{"formula": "TiSiC₂(112̄0)", "sg": "#156", "case": "thickness t = 6.5 Å", "xc": "GGA-PBE", "electron affinity [eV]": 3.25}
{"formula": "Si₄C", "sg": "#160", "xc": "GGA-PBEsol", "calculated band gap [eV]": 0.00, "lab value": "Si0.8C0.2 (alloy, amorphous): band gap = 2.0 eV (film, plasma-deposited from SiH4 and C2H4)"}
{"formula": "InGaAs₂", "sg": "#156", "case": "neutral arsenic monovacancy (next to 4 In), cell size N_atoms = 32", "xc": "GGA-PBE", "remark": "doubtful", "net spin moment of the cell [μB]": 0.219, "largest spin moment on one atom [μB]": 0.014}
{"formula": "RbKGeF₆(112̄0)", "sg": "#156", "case": "thickness t = 8.8 Å", "xc": "GGA-PBE", "ionization potential [eV]": 7.97}
{"formula": "TaNbC₂", "sg": "#166", "case": "neutral tantalum antisite on the niobium site, 28-atom cell, μ_i = μ_i(pure element)", "xc": "r²SCAN", "formation energy [eV]": -0.10}
{"formula": "MgCdTe₂(110)", "sg": "#122", "case": "thickness t = 9.1 Å", "xc": "optB88-vdW", "ionization potential [eV]": 5.74}
{"formula": "WGeSi(110)", "sg": "#107", "case": "thickness t = 7.0 Å", "xc": "GGA-PBE", "mean distance to the nearest neighbour [Å]": 2.552, "distance between the film's outermost nuclei [Å]": 5.125, "shortest distance between two atoms [Å]": 2.498}
{"formula": "InGaS₂", "sg": "#186", "xc": "DFT-LDA", "elastic constant C13 [GPa]": 13.88, "elastic constant C33 [GPa]": 44.69, "elastic constant C44 [GPa]": 10.88}
{"formula": "FePtNi₆", "sg": "#225", "case": "neutral platinum monovacancy, 32-atom cell, μ_i = μ_i(pure element)", "xc": "r²SCAN", "formation energy [eV]": 2.54}
{"formula": "HgBrI", "sg": "#115", "case": "tellurium-for-bromine substitution, 25% Te-doped", "xc": "HSE06@PBE", "remark": "doubtful", "calculated widest gap near the Fermi level [eV]": 0.698, "lab value": "undoped HgBrI (alloy, Cmc21): band gap = 2.7 eV (approximate absorption edge from UV-vis diffuse reflectance)"}
{"formula": "Fe₃Ni₅", "sg": "#10", "xc": "DFT-LDA", "magnetic moment [μB/atom]": 1.25}
{"formula": "cadmium germanium nitride(112̄0)", "sg": "#156", "case": "thickness t = 8.2 Å", "xc": "GGA-PBEsol", "ionization potential [eV]": 5.05}